Computed values

Calculations on tetragonal CsKCdSe2 [P-4m2] with DFT-r2SCAN yield a wavenumber of the lowest-lying optical phonon at the Brillouin zone centre (negative if imaginary) of 48.67 cm^-1.

With PW91, we obtain for rhombohedral LaLuO3 [R-3c] a wavenumber of the lowest-lying optical phonon at the Brillouin zone centre (negative if imaginary) of -87.39 cm^-1.

With SevenNet-0 (machine-learned potential), we obtain for trigonal In2HfNbSi2 [P-3m1] a wavenumber of the lowest-lying optical phonon at the Brillouin zone centre (negative if imaginary) of -38.85 cm^-1.

When unstrained SrO (Fm-3m) is measured, the electronic permittivity is 3.31 (square of refractive index). When unstrained SrO (rock-salt, Fm-3m) is measured, the refractive index is 1.88 (at 535 nm). With DFT-PBEsol, we obtain for hexagonal SrO [P6_3/mmc] (using the BaO cell parameters) a wavenumber of the lowest-lying optical phonon at the Brillouin zone centre (negative if imaginary) of 64.62 cm^-1, a mean high-frequency relative permittivity of 3.990, a zero-frequency electronic refractive index (directional average) of 1.998 and a Δn (ne − no) of 0.047.

Experiment gives unstrained SrTiO3 (cubic perovskite, Pm-3m) an electronic permittivity of 5.1 (single crystal, ellipsometry). With DFT-PBE, we obtain for cubic perovskite SrTiO3 (+3% isotropic strain within the (001) plane) a wavenumber of the lowest-lying optical phonon at the Brillouin zone centre (negative if imaginary) of -262.7 cm^-1 and a mean high-frequency relative permittivity of 6.381.

With DFT (LDA), we obtain for α-GeTe [R3m] a wavenumber of the lowest-lying optical phonon at the Brillouin zone centre (negative if imaginary) of 84.97 cm^-1.

Calculations on tetragonal Co7PtPd6 [P4/mmm] with MACE-MPA-0 (machine-learned potential) yield a wavenumber of the lowest-lying optical phonon at the Brillouin zone centre (negative if imaginary) of 39.66 cm^-1.

With PET-MAD-S 1.6+D3(BJ) (machine-learned potential), we obtain for PbSnP2 [R3m] (+1.5% biaxial strain in the (0001) plane) a wavenumber of the lowest-lying optical phonon at the Brillouin zone centre (negative if imaginary) of 39.17 cm^-1.

Calculations on monoclinic Be2LiZnAl2 [Pm] with PET-OMat-S (machine-learned potential) yield a wavenumber of the lowest-lying optical phonon at the Brillouin zone centre (negative if imaginary) of -257.3 cm^-1.

With DFT-PBE, we obtain for a two-dimensional structure of BiBr3 a wavenumber of the lowest-lying optical phonon at the Brillouin zone centre (negative if imaginary) of 30.13 cm^-1.

Calculations on hexagonal CaPd5 [P6/mmm] (+1.6% isotropic strain within the (0001) plane) with SevenNet-0 (machine-learned potential) yield a wavenumber of the lowest-lying optical phonon at the Brillouin zone centre (negative if imaginary) of -38.62 cm^-1.

Calculations on scheelite-type BaMoO4 [I41/a] with DFT-PBEsol yield a wavenumber of the lowest-lying optical phonon at the Brillouin zone centre (negative if imaginary) of 74.14 cm^-1, a mean high-frequency relative permittivity of 3.679, a zero-frequency electronic refractive index (directional average) of 1.918 and a Δn (ne − no) of -0.004.

With DFT (LDA), we obtain for trigonal InGaPAs [P3m1] a wavenumber of the lowest-lying optical phonon at the Brillouin zone centre (negative if imaginary) of 51.41 cm^-1.

With non-SCC DFTB+LJ (tight binding), we obtain for a two-dimensional structure of BN (uniaxial strain εxx = +2.4%, x ∥ shortest lattice vector) a wavenumber of the lowest-lying optical phonon at the Brillouin zone centre (negative if imaginary) of 709.0 cm^-1.

With PET-OMat-S (machine-learned potential), we obtain for tetragonal TaMoCo6 [P4/mmm] a wavenumber of the lowest-lying optical phonon at the Brillouin zone centre (negative if imaginary) of 127.9 cm^-1.

With MACE-MPA-0 (machine-learned potential), we obtain for trigonal NiCo2Si2 [P3m1] a wavenumber of the lowest-lying optical phonon at the Brillouin zone centre (negative if imaginary) of 147.3 cm^-1.

With DFT (LDA), we obtain for rhombohedral NaICl2 [R-3m] (remark: doubtful) a wavenumber of the lowest-lying optical phonon at the Brillouin zone centre (negative if imaginary) of 17.45 cm^-1.

Calculations on SrCu2O3 [Cmmm] (at 1.5 GPa) with DFT-PBEsol yield a wavenumber of the lowest-lying optical phonon at the Brillouin zone centre (negative if imaginary) of 111.3 cm^-1.

With DFT-PBE, we obtain for tetragonal TiHfCN [P4/mmm] a wavenumber of the lowest-lying optical phonon at the Brillouin zone centre (negative if imaginary) of 218.8 cm^-1.

With SevenNet-l3i5 (machine-learned potential), we obtain for tetragonal Co2PtNi5 [P4/mmm] a wavenumber of the lowest-lying optical phonon at the Brillouin zone centre (negative if imaginary) of 112.7 cm^-1.

Calculations on orthorhombic LaScO3 [Pnma] (uniaxially strained by +4.5% along [100]) with MACE-MPA-0 (machine-learned potential) yield a wavenumber of the lowest-lying optical phonon at the Brillouin zone centre (negative if imaginary) of 85.09 cm^-1.

With PET-MAD-S 1.6 (machine-learned potential), we obtain for tetragonal CsRbPb2Cl6 [P4/mmm] a wavenumber of the lowest-lying optical phonon at the Brillouin zone centre (negative if imaginary) of -32.78 cm^-1.

With DFT-PBE, we obtain for brookite TiO2 [Pbca] (+3% biaxial strain in the (100) plane) a wavenumber of the lowest-lying optical phonon at the Brillouin zone centre (negative if imaginary) of 68.97 cm^-1.

With rev-vdW-DF2, we obtain for alpha-MoTe2 (+3% isotropic strain within the (0001) plane) a wavenumber of the lowest-lying optical phonon at the Brillouin zone centre (negative if imaginary) of 24.90 cm^-1.